Formula, Space group, Case, observed, Theory, Remark, Result
Pb3Si3C2, P3m1, -, -, TPSS, -, density of states within about 0.2 eV of the Fermi energy 0.396 states/eV per atom
Zr4CN3, Cmmm, +1.5% biaxial strain in the (001) plane, -, PBE, -, density of states within about 0.2 eV of the Fermi energy 0.290 states/eV per atom; E_strain 8.085 meV/atom; average in-plane stress (tensile positive) 7.009 GPa
Al2PAs, R-3m, -, -, r²SCAN, -, density of states within about 0.2 eV of the Fermi energy 0.279 states/eV per atom; average electron speed at the Fermi level 7.088 10⁵ m/s
MoZrPI, Pmm2, -, -, r²SCAN, -, density of states within about 0.2 eV of the Fermi energy 0.484 states/eV per atom; average electron speed at the Fermi level 3.241 10⁵ m/s
B27 iron monoboride, -, -2% biaxial strain in the (001) plane, "unstrained FeB (Pnma): ordered moment = 1.1 μB (for Fe, 4 K, magnetisation)", revPBE, -, density of states within about 0.2 eV of the Fermi energy 0.803 states/eV per atom; spin polarization near the Fermi level -64.81 %; largest atomic spin magnetic moment 1.242 μB
Zn2MnLa, P4/mmm, "-2.25% biaxial strain in the (001) plane, other dimensions held", -, PBEsol, -, density of states within about 0.2 eV of the Fermi energy 0.733 states/eV per atom; average electron speed at the Fermi level 3.893 10⁵ m/s; spin polarization near the Fermi level -8.00 %; largest atomic spin magnetic moment 3.254 μB; E_strain 8.157 meV/atom; average in-plane stress (tensile positive) -3.253 GPa
VScAs2I2, Cm, -, -, vdW-DF-cx, -, density of states within about 0.2 eV of the Fermi energy 0.329 states/eV per atom; spin polarization near the Fermi level 75.77 %; largest atomic spin magnetic moment 1.820 μB
SnCdPAs, R3m, -2.4% uniaxial strain along [0001], -, PBE+D3, -, "density of states within about 0.2 eV of the Fermi energy 0.227 states/eV per atom; average electron speed at the Fermi level 3.509 10⁵ m/s; E_strain 3.669 meV/atom; uniaxial stress (+ tensile, − compressive) -1.786 GPa"
Sn2VSe6, P-3m1, -, -, rev-vdW-DF2, -, density of states within about 0.2 eV of the Fermi energy 0.373 states/eV per atom; spin polarization near the Fermi level 68.16 %; largest atomic spin magnetic moment 1.406 μB
D022 vanadium trialuminide, -, +2.4% biaxial strain in the (001) plane, -, LDA, -, density of states within about 0.2 eV of the Fermi energy 0.265 states/eV per atom; average electron speed at the Fermi level 1.917 10⁵ m/s; E_strain 15.74 meV/atom; average in-plane stress (tensile positive) 7.125 GPa
Sn2Mn4CN, P-3m1, -, -, SCAN, -, density of states within about 0.2 eV of the Fermi energy 0.589 states/eV per atom; spin polarization near the Fermi level 18.94 %; largest atomic spin magnetic moment 2.500 μB
MgCdAg2, Pmm2, on the lattice of Ag2CdTl, -, PBE, -, density of states within about 0.2 eV of the Fermi energy 0.381 states/eV per atom
PdTeSe, P3m1, -, -, optB88-vdW, -, density of states within about 0.2 eV of the Fermi energy 0.459 states/eV per atom; average electron speed at the Fermi level 5.506 10⁵ m/s
InFe2O4, R-3m, -, -, vdW-DF-C09, -, density of states within about 0.2 eV of the Fermi energy 0.536 states/eV per atom; spin polarization near the Fermi level -88.80 %; largest atomic spin magnetic moment 3.844 μB
Pd2PtFe, F-43m, on the lattice of FePtNi2, -, PBEsol, -, density of states within about 0.2 eV of the Fermi energy 0.856 states/eV per atom; average electron speed at the Fermi level 3.362 10⁵ m/s; spin polarization near the Fermi level -11.69 %; largest atomic spin magnetic moment 2.772 μB
rocksalt cerium monosulfide, -, -, -, PBEsol, doubtful, density of states within about 0.2 eV of the Fermi energy 2.122 states/eV per atom
TaNb3CN3, Pmm2, -, -, rSCAN, -, density of states within about 0.2 eV of the Fermi energy 0.459 states/eV per atom
MoWZr, Imma, +1% biaxial strain in the (001) plane, -, LDA (VWN), -, density of states within about 0.2 eV of the Fermi energy 0.513 states/eV per atom
PtCuAl, P3m1, at 9 GPa, -, rev-vdW-DF2, -, density of states within about 0.2 eV of the Fermi energy 0.452 states/eV per atom; average electron speed at the Fermi level 6.925 10⁵ m/s
CoTiBi2O6, Fm-3m, -, -, LDA, -, density of states within about 0.2 eV of the Fermi energy 0.396 states/eV per atom; spin polarization near the Fermi level 28.56 %; largest atomic spin magnetic moment 0.359 μB
TiNb, Pm-3m, -, -, BLYP, -, density of states within about 0.2 eV of the Fermi energy 2.172 states/eV per atom; average electron speed at the Fermi level 3.592 10⁵ m/s; elastic stiffness c11 148.6 GPa; elastic stiffness c12 118.3 GPa; elastic stiffness c44 -0.96 GPa
C15 LaMg2, Fd-3m, -, -, rSCAN, -, density of states within about 0.2 eV of the Fermi energy 0.793 states/eV per atom
CsCl-type CuTi, -, -, CuTi (amorphous): Young's modulus = 96.7 GPa (293 K), PBE, doubtful, density of states within about 0.2 eV of the Fermi energy 0.770 states/eV per atom; average electron speed at the Fermi level 3.055 10⁵ m/s; shear modulus (VRH average) 44.42 GPa; polycrystalline Young's modulus (Hill) 119.5 GPa; elastic stiffness c11 159.8 GPa; elastic stiffness c44 67.44 GPa
tungsten phosphide, P-6m2, on the lattice of NbP, -, PBEsol, -, density of states within about 0.2 eV of the Fermi energy 0.426 states/eV per atom; average electron speed at the Fermi level 6.283 10⁵ m/s